[HISS] triclinic K2Cu3Se4O12 (P-1), substitutional chlorine on the oxygen site (site 5 of 6), on 1 of 24 sublattice sites (remark: doubtful): calculated widest gap near the Fermi level = 1.131 eV
[r2SCAN+rVV10] orthorhombic Hf4PdCu (Cmmm): density of states within about 0.4 eV of the Fermi level = 0.598 states/eV per atom
[MACE-MPA-0 (machine-learned potential)] trigonal Nd2Al2SiGe3 (P3m1): bulk modulus = 68 GPa
[BLYP] monoclinic Ba2GeSe4 (P21/m), substitutional iron on the germanium site, on 1 of 4 sublattice sites (remark: doubtful: it includes the strain energy of another functional's geometry): substitution energy = 0.24 eV
[HSE06] orthorhombic W2PtPd3(110) surface (Pmm2), slab thickness = 6.8 Å (remark: doubtful: it includes the strain energy of another functional's geometry): surface energy = 2.24 J/m²
[r²SCAN] hexagonal WRh3 (P63/mmc), substitutional tin on the tungsten site, Sn doping level: 16.7%: lattice constant a = 5.475 Å, lattice constant c = 4.375 Å, mean distance from the doped site to its 12 nearest neighbours = 2.764 Å, change in volume per atom = 1.108 %
[r²SCAN] LaGaSe2 (Cmcm), (110) surface, 8.2 Å film: work function = 4.12 eV
[HSE06] monoclinic lutetium disilicate (Lu2Si2O7) (P21/c), (010) face, slab thickness = 15.9 Å: calculated smallest direct gap = 5.735 eV; vs expt.: bulk Lu2Si2O7 (C2/m): optical gap = 7.15 eV (10 K, exciton peak in synchrotron VUV luminescence excitation)
[r²SCAN] monoclinic KCNSe(010) surface (P21/c), slab thickness = 11.2 Å (remark: doubtful: the cell isn't fully relaxed): surface energy = 0.14 J/m²
[r2SCAN+rVV10] tetragonal CdSn2S3 (I4/mmm): volume = 23.2 Å³ per atom
[DD-RSH-CAM] tetragonal Fr2VOF5 (I4mm), substitutional sulfur on the oxygen site, on 1 of 4 sublattice sites: calculated widest gap near the Fermi level = 5.731 eV, calculated gap between filled and empty levels = 5.731 eV
[GGA-PBEsol] tetragonal Ba8Bi5Te (I-4), neutral tellurium-on-bismuth antisite defect (site 2 of 2), 28-atom host supercell (remark: doubtful: the average over energy may be far from the value at the Fermi level itself, and can even change the other way): density of states within about 0.4 eV of the Fermi level = 0.547 states/eV per atom
[rVV10] triclinic SbGaTe3 (P-1), neutral tellurium vacancy (site 1 of 3), relative to the pure elements, supercell of 30 atoms: formation energy = 1.21 eV
[PET-OMat-S (machine-learned potential)] tetragonal MgMnAu2 (P4/mmm), substitutional zinc on the manganese site, on 1 of 8 sublattice sites: substitution energy = -0.28 eV
[mBEEF] cubic Cs2BiF6 (Fm-3m): calculated band gap = 0.00 eV
[LDA] trigonal KNaTiF6 (P312), neutral copper in an interstitial position, relative to the pure elements, supercell of 27 atoms (remark: doubtful: it includes the strain energy of another functional's geometry): formation energy = 3.00 eV